Calculated properties

| crystal | measured | method | volume [Å³ per atom] |
|---|---|---|---|
| β-carborundum | volume = 10.35 Å³/atom (diffraction) | r2SCAN meta-GGA | 10.3 |